Simulation summary

Calculations on calcium chromite (space group Imma, #74) with PBEsol yield a volume of 10.8 Å³/atom. In the lab, CaCr2O4 (Pmmn) shows a volume of 11.79 Å³/atom (diffraction).

Calculations on VTiCN (space group Cm) with PBEsol yield a density of states within about 0.4 eV of the Fermi level of 0.422 states/eV per atom.

With PBE, we obtain for ZrVAl (space group Amm2, #38) a formation energy of -0.28 eV/atom.

With LDA, we obtain for BiCuSeO (space group P4/nmm, #129) (P = 8 GPa) a lowest optical phonon at the zone centre (negative if imaginary) of 66.81 cm⁻¹.

With MACE-MPA-0 (machine-learned potential), we obtain for NbPt$_3$ (space group Pm$\bar{3}$m, #221) a volume of 16.0 Å³/atom. In experiments on NbPt3 (P21/m), the volume is 15.35 Å³/atom (diffraction).

With r2SCAN, we obtain for Na3As-type sodium antimonide (uniaxial [1$\bar{1}$00] strain of +3%, laterally clamped) an energy relative to the unstrained cell of 2.866 meV/atom and a uniaxial stress, positive in tension of 1.100 GPa.

With PBE+D3(BJ), we obtain for AuBr (space group P42/ncm) (+2% uniaxial strain along [100]) a volume of 27.4 Å³/atom. When unstrained AuBr (P42/ncm) is measured, the volume is 28.02 Å³/atom (diffraction).

Calculations on wurtzite cadmium telluride with Stillinger-Weber (force field) yield a volume of 34.4 Å³/atom. In experiments on CdTe (F-43m), the volume is 34.01 Å³/atom (diffraction).

With LDA, we obtain for GeBi2S2Te2 (space group R3m) (at 0.5 GPa) a density of states within about 0.2 eV of the Fermi level of 0.141 states/eV per atom.

Calculations on BaSrZr2O6 (space group Amm2) (+1.2% biaxial strain in the (001) plane) with PBEsol yield a computed smallest direct gap of 3.396 eV.

With HSE06@PBE, we obtain for MgHgBr$_4$ (space group P$\bar{4}$m2, #115) a computed band gap of 3.10 eV.

Calculations on Pb$_2$HfTiO$_6$ (space group Pmm2, #25) with PBE (remark: doubtful) yield a lattice constant c of 4.288 Å.

With PET-OMat-S (machine-learned potential), we obtain for ZrMn6Al3As3 (space group P-6m2) (+4.5% biaxial strain in the (0001) plane) an energy relative to the unstrained cell of 51.80 meV/atom and a mean in-plane stress, positive in tension of 11.25 GPa.

With rSCAN, we obtain for TaMoCuAl$_5$ (space group P4/mmm, #123) a density of states within about 0.2 eV of the Fermi level of 0.385 states/eV per atom.

With HSE06@PBE, we obtain for GeSiO$_4$ (space group Ima2, #46) a computed band gap of 6.14 eV.

Calculations on CsLiH$_4$SO$_5$ (space group Cm, #8) (-1.5% biaxial strain parallel to (001)) with PET-OMat-S+D3(BJ) (machine-learned potential) yield a volume of 12.3 Å³/atom. When unstrained CsLiH4SO5 (Cm) is measured, the volume is 12.84 Å³/atom (diffraction).

Calculations on Si3Se2O4 (space group C2) with LDA yield a hole mass (harmonic mean over directions) of 1.292 m_e.

With PBEsol+D3(BJ), we obtain for beta-Si3N4 (space group P63/m) (+0.5% biaxial strain in the (0001) plane) a computed smallest direct gap of 4.325 eV. In experiments on unstrained Si3N4 (cubic spinel, Fd-3m), the band gap is 4.8 eV (powder, soft X-ray absorption and emission spectroscopy).

With LDA, we obtain for boron nitride (space group Fmm2, #42) a volume of 8.6 Å³/atom. Measurements on BN (F-43m) find a volume of 5.91 Å³/atom (diffraction).

With PBE, we obtain for PrYAl$_4$ (space group F$\bar{4}$3m, #216) (+2% biaxial (001) strain at constant perpendicular cell length) a mean distance to the nearest neighbour of 2.994 Å, a shortest distance from Al to its first shell of neighbours of 2.838 Å and a longest distance from Al to its first shell of neighbours of 2.877 Å.

With PBEsol, we obtain for K$_2$SnGeCl$_6$ (space group Pm, #6) (-0.75% biaxial strain parallel to (100)) a mean electron effective mass of 1.21 m_e.

With HSE06, we obtain for Ge$_2$SbInTe$_5$ (space group P3m1, #156) (P3m1 ordered phase, 10% dissimilar pairs) a computed band gap of 0.00 eV.

Calculations on Al$_2$Cu (space group P4/mmm, #123) with r2SCAN (remark: doubtful) yield a mean Fermi velocity of 10.87 10⁵ m/s.

With PET-MAD-S 1.6 (machine-learned potential), we obtain for PtPd$_3$Ge$_2$Si$_2$ (space group Pm, #6) a formation energy of -0.49 eV/atom.

With r2SCAN+rVV10, we obtain for MgSn$_5$O$_6$ (space group P4mm, #99) (-1.5% biaxial strain parallel to (001)) a computed band gap of 0.29 eV.

With PBEsol, we obtain for B2 TiRu (-1.6% biaxial strain parallel to (110)) a lowest optical phonon at the zone centre (negative if imaginary) of 229.4 cm⁻¹.

Calculations on rock-salt zirconium nitride with r2SCAN yield a density of states within about 0.2 eV of the Fermi level of 0.323 states/eV per atom, a mean Fermi velocity of 10.48 10⁵ m/s, a shear modulus (Hill average) of 159.7 GPa, a Young's modulus (Hill average) of 398.6 GPa, an elastic constant C11 of 560.4 GPa and an elastic constant C12 of 115.4 GPa. In experiments on ZrN (Fm-3m), the shear modulus is 159 GPa (NaCl type), the Young's modulus is 510 GPa (fcc), the C11 is 471 GPa (295 K, neutron scattering) and the C12 is 88 GPa (rock salt).

Calculations on InVTe$_2$Se$_2$ (space group P$\bar{6}$m2, #187) with optB88-vdW (remark: doubtful: it includes the strain energy of another functional's geometry) yield a formation energy of -0.19 eV/atom.

With HSE06@PBE, we obtain for InAlO$_3$ (space group P6$_3$/mmc, #194) (+0.75% biaxial strain parallel to (0001)) a computed smallest direct gap of 4.282 eV.

Calculations on wurtzite aluminum phosphide (uniaxial strain ε = +3% along [1$\bar{1}$00]) with HSE06@PBE yield a computed band gap of 2.40 eV. In the lab, unstrained AlP (F-43m) shows a band gap of 2.45 eV (300 K).

With GFN1-xTB (tight binding), we obtain for rock-salt PbTe (space group Fm-3m) (+0.5% biaxial strain in the (001) plane) a volume of 30.5 Å³/atom. In experiments on unstrained PbTe (Fm-3m), the volume is 33.73 Å³/atom (diffraction).

Calculations on TaWMoC$_3$ (space group P3m1, #156) with MACE-MPA-0 (machine-learned potential) yield a formation energy of -0.11 eV/atom.